## Y₃ScO₆ [Ia-3], temperature: 300
HSE06 hybrid DFT results
lattice thermal conductivity along c at 300 K by the Boltzmann equation in HSE06: 8.35 W/(m K)

## ordered Ga₀.₅Al₁.₅O₃ [R-3]
HSE06 hybrid DFT results
calculated least direct gap: 6.94 eV
calculated band gap with spin-orbit coupling: 6.89 eV
experiment: Ga0.5Al1.5O3 (alloy, R-3c): band gap 7.88 eV (film, XPS energy-loss onset)

## Sm₂(CN₂)₃ [C2/m]
HSE06 hybrid DFT results
lattice thermal conductivity along a at 300 K by the Boltzmann equation in HSE06: 5.28 W/(m K)
lattice thermal conductivity along b at 300 K by the Boltzmann equation in HSE06: 6.48 W/(m K)
lattice thermal conductivity along c at 300 K by the Boltzmann equation in HSE06: 10.66 W/(m K)
free path beyond which half of the heat is carried at 300 K by the Boltzmann equation in HSE06: 37.5 nm
mean lattice thermal conductivity with one isotope of each element at 300 K by the Boltzmann equation in HSE06: 7.66 W/(m K)
share of the heat-carrying phonons' scattering that is by four-phonon collisions at 300 K by the Boltzmann equation in HSE06: 11.2 %

## Ca2VN3 [C2/c]
r2SCAN meta-GGA results
bulk modulus: 103 GPa

## Zn4SeS3 [Pmn21]
HSEsol, of the electrons alone, at long wavelengths results
birefringence: 0.024
refractive index: 2.332

## TaNb₁₂In₃ (010) [Pmmm]
r2SCAN meta-GGA results
surface energy: 2.18 J/m2

## InAl₂N₃ [P6₃mc]
HSE06 hybrid DFT results
calculated least direct gap: 2.47 eV
calculated band gap with spin-orbit coupling: 2.46 eV

## AgBe₂GaS₄ (102) [I-42m]
r2SCAN meta-GGA results
surface energy: 0.46 J/m2

## ZnAl₂ [P-3m1]
r²SCAN+D4 results
shear modulus: 32 GPa
Young's modulus: 86 GPa

## Ba₂HfO₄ [I4/mmm]
r2SCAN meta-GGA results
density: 7.34 g/cm³
energy above competing phases: -10 meV/atom
cohesive energy: 6.54 eV/atom

## Mn₃GaVSe₈ [R3m]
Boltzmann equation in r²SCAN results
remark: without scattering by electrons or spins; metallic, and in good metals electrons carry most of the heat; the lattice part leaves out scattering by electrons, so may be too high
ratio of the best direction's lattice thermal conductivity to the worst's at 300 K by the Boltzmann equation in r2SCAN: 1.02
lattice thermal conductivity in its worst direction at 300 K by the Boltzmann equation in r2SCAN: 1.83 W/(m K)
mean lattice thermal conductivity in r2SCAN at 300 K: 1.86 W/(m K)

## YInTe₃ (010) [Ama2]
r2SCAN meta-GGA results
surface energy: 0.01 J/m2

## B3 AlSb
r2SCAN meta-GGA results
electronic permittivity by r2SCAN: 10.21
experiment: electronic permittivity 10.2 (optical dielectric constant)

## Ag₂CdGeS₄ [I-4]
r²SCAN+rVV10 results
net magnetic moment: 0.00 μB/atom

## AlTaO₄ [C2/m], temperature: 300, mass of: Ta, mass: 92.9
Boltzmann equation in r²SCAN, with Ta's mass set to 92.9 results
share of the lattice thermal conductivity that is tunnelling between modes at 300 K by the Boltzmann equation in r2SCAN, with one element's mass changed: 2.05 %
share of the heat-carrying phonons' scattering that is by four-phonon collisions at 300 K by the Boltzmann equation in r2SCAN, with one element's mass changed: 3.0 %
free path beyond which half of the heat is carried at 300 K by the Boltzmann equation in r2SCAN, with one element's mass changed: 92.3 nm
lattice thermal conductivity along a at 300 K by the Boltzmann equation in r2SCAN, with one element's mass changed: 16.37 W/(m K)
lattice thermal conductivity along b at 300 K by the Boltzmann equation in r2SCAN, with one element's mass changed: 22.43 W/(m K)
lattice thermal conductivity along c at 300 K by the Boltzmann equation in r2SCAN, with one element's mass changed: 16.89 W/(m K)

## RaTa₈O₁₄ [Pbam]
Boltzmann equation in r²SCAN results
share of the lattice thermal conductivity that is tunnelling between modes at 300 K by the Boltzmann equation in r2SCAN: 3.31 %
ratio of the best direction's lattice thermal conductivity to the worst's at 300 K by the Boltzmann equation in r2SCAN: 1.38
lattice thermal conductivity in its worst direction at 300 K by the Boltzmann equation in r2SCAN: 7.86 W/(m K)
mean width of the phonons, as a share of their frequency, at 300 K by the Boltzmann equation in r2SCAN: 0.96 %
mean lattice thermal conductivity at 300 K by the Boltzmann equation in r2SCAN: 9.35 W/(m K)

## AlSiCN [Pmn2₁]
HSE06 hybrid DFT results
calculated least direct gap: 4.78 eV

## defect chalcopyrite CdGa2Te4 [I-4], start: r²SCAN
GW (G₀W₀@r²SCAN) results
calculated band gap: 2.23 eV

## AlSiS [R-3m]
r²SCAN+rVV10 results
bulk modulus: 43 GPa

## Sc₂RuIn [P4/mmm]
r²SCAN with the coupling to phonons results
Sommerfeld coefficient γ in r2SCAN, with any correction for spin-orbit coupling: 3.44 mJ/(mol K²)

## Mg₃V₂O₈ [Cmce]
HSE06, on the structure from r²SCAN, of the electrons alone, at long wavelengths results
birefringence in HSE06: 0.014
refractive index in HSE06: 1.854

## Cu₂CdSiTeS₃ [Pmn2₁]
r2SCAN meta-GGA results
shear modulus: 27 GPa
Young's modulus: 71 GPa

## V₃S₄ [C2/m]
time-dependent r²SCAN results
main peak of electron energy loss by TDDFT: 22.6 eV

## ScPtAl (100) [Pnma]
r2SCAN meta-GGA results
surface energy: 1.60 J/m2

## Ba₃(BO₃)₂ [R-3c]
r2SCAN meta-GGA results
formation energy: -3.02 eV/atom

## Sc2SnO5 [Cmc21]
r2SCAN meta-GGA results
net magnetic moment: 0.00 μB/atom

## TaW₃ [Immm]
r²SCAN+rVV10 results
bulk modulus: 296 GPa

## Ag₄GeO₄ [P4₂/n]
r²SCAN's bands fitted to HSE06's (with spin-orbit coupling) results
band gap of the bands used, in HSE06 with spin-orbit coupling: 1.49 eV

## ScInSe₂ [R-3m], temperature: 600, bands: hse06, doping: 19
Boltzmann transport at a constant relaxation time (r²SCAN's bands fitted to HSE06's, with spin-orbit coupling) results
Seebeck coefficient with 10¹⁹ holes per cm³ at 600 K from the bands alone: 212 μV/K
conductivity mass with 10¹⁹ holes per cm³ at 600 K: 0.22 mₑ
complexity factor with 10¹⁹ holes per cm³ at 600 K: 1.2
peak power factor with holes at 600 K for 10 fs: 6.6 μW/(cm K²)
peak power factor with holes at 600 K for 10 fs along the best axis: 12.5 μW/(cm K²)
ratio of the best axis's peak power factor with holes at 600 K to the worst axis's at that doping: 3.4

## InSiS₃ [P-31m]
r²SCAN+rVV10 results
lattice thermal conductivity in its best direction at 300 K by the Boltzmann equation in r2SCAN: 6.85 W/(m K)

## Ba3Ga3As [Imm2]
r²SCAN, from the Fermi surface results
mean plasma frequency: 1.85 eV

## Hf₆Cu₇Zn₁₆ [Fm-3m]
r2SCAN meta-GGA results
volume: 14.6 Å³/atom